DFT results

compound  space group  case  functional  remark  result  lab value
InGa4N3As2  R3m, no. 160  -  r2SCAN meta-GGA  -  V/N 16 A^3/atom  -
GeSi5C6  P31m, no. 157  on the lattice of SnSi5C6  evGW0@r2SCAN  -  computed minimum vertical band gap 3.240 eV  -
ordered Mg0.5Zn0.5Se  R-3m, no. 166  -1.2% biaxial strain in the (10-10) plane  DFT-LDA  -  computed minimum vertical band gap 0.486 eV  -
ordered Ga0.75Al0.25P0.75Sb0.25  Amm2, no. 38  -  vdW-DF2  -  V/N 25 A^3/atom  -
GaAl4BAs6  Cm, no. 8  on the lattice of GaAl4BP6  r2SCAN meta-GGA  without LO-TO splitting  maximum zone-center phonon frequency (no LO-TO splitting) 661 1/cm  -
ordered Ta1.5Nb0.5W  P4/mmm, no. 123  -  DFT (PBEsol)  without LO-TO splitting  maximum zone-center phonon frequency (no LO-TO splitting) 211 1/cm  -
Sr2SbI  R-3m  -  PET-OMAD-S (machine-learned potential)  -  ΔEf -1.4 eV atom⁻¹  -
ordered TiAgCuIn0.5Al0.5  P-4m2, no. 115  -  BEEF-vdW  -  density of states within about 0.2 eV of the Fermi energy 0.567 states/eV per atom  -
ordered BaTeSe0.5S0.5  P1, no. 1  -  optB88-vdW  doubtful: the k-mesh, or the interpolation on it, may be too coarse  CBM effective mass 0.10 m_0  -
HfWGaC  P-3m1, no. 164  -  HSE06 hybrid DFT  doubtful: it includes the strain energy of another functional's geometry  ΔEf -0.4 eV atom⁻¹  -
NiPtF6  R-3, no. 148  -  WC  -  net magnetic moment μ 0.2 μB per atom  saturation moment per atom = 0.136 μB (LiSbF6 type, 4.2 K, magnetization vs 1/H)
ordered Al2Hf0.5Zr0.5N2  P2/m, no. 10  -  HSE06+D3(BJ)  doubtful: differences from other cells or methods may come from unequal k-meshes, smearings or other settings  highest phonon frequency at q = 0 for the cell used in the calculation 665.0 1/cm  -
triclinic La2W2O9  -  -  MACE-MPA-0+D3(BJ) (machine-learned potential)  -  V/N 14 A^3/atom  volume = 13.37 Å³/atom (293 K, diffraction)
Na2SnO3  C2/c  -  HSE06 hybrid DFT  -  computed minimum vertical band gap 3.679 eV  -
Nb4Rh4Sn3Sb  P-43m  +0.5% biaxial strain in the (111) plane  r2SCAN+SOC  -  V/N 20 A^3/atom  -
Ca4BiS2I  I4/mmm, no. 139  -  DFT (PBEsol)  -  computed minimum vertical band gap 0.993 eV  -